We ran GGA-PBEsol on Nb6VPt intermetallic (Pm-3) and found that its formation energy is -0.2 eV per atom.
We ran r²SCAN on InGa5P5As (P3m1) and found that its formation energy is -0.5 eV per atom.
When ordered AlP0.75As0.25 (R3m) is calculated with r2SCAN+D3(BJ) (remark: doubtful: it includes the strain energy of another functional's geometry), the formation energy is -0.7 eV per atom.
We ran MS1 on Cs4AuAgAs2 (C2/m) and found that its formation energy is -0.5 eV per atom.
When the magnesium iridium copper germanide Mg4IrCuGe2 (P-6m2) is calculated with HSE06, the formation energy is -0.3 eV per atom.
In the lab, IrGe (Pnma) shows a formation enthalpy of -66.21 kJ/mol (direct synthesis calorimetry). When the iridium germanide IrGe (P4/nmm) is calculated with MACE-MPA-0 (machine-learned potential), the formation energy is -0.1 eV per atom.
We ran HSE06 on SrH2PbO2Cl2 (Cm) and found that its formation energy is -1.7 eV per atom.
When the zinc scandium sulfide ZnScS2 (R-3m) is calculated with r²SCAN, the formation energy is -1.3 eV per atom.
We ran PET-OMat-S (machine-learned potential) on ordered Al0.5Ga0.5Sb0.75P0.25 (Cmm2) and found that its formation energy is -0.2 eV per atom.
When the strontium bismuth iodide Sr2BiI (R-3m) is calculated with vdW-DF-cx (remark: doubtful: it includes the strain energy of another functional's geometry), the formation energy is -1.5 eV per atom.
When Li5Ni (P-62m) is calculated with MACE-MPA-0 (machine-learned potential), the formation energy is 0.1 eV per atom.
We ran HSE06 on Cd5S2SeTe2 (C2/m) (remark: doubtful: it includes the strain energy of another functional's geometry) and found that its formation energy is -0.5 eV per atom.
We ran GGA-PBEsol on PtRh3 (Pmm2) and found that its formation energy is 0.1 eV per atom.
When ordered IrSbTe0.25Se0.75 (R3) is calculated with mBEEF, the formation energy is -0.4 eV per atom.
We ran PET-OMAD-S (machine-learned potential) on Ag3SbSe3 (R3c) (remark: doubtful: it relaxed to a cell whose proportions differ from the given one's by over 8%) and found that its formation energy is -0.1 eV per atom.
We ran rev-vdW-DF2 on the lead sulfide PbS2 (Pa-3) (remark: doubtful: it includes the strain energy of another functional's geometry) and found that its formation energy is -0.4 eV per atom.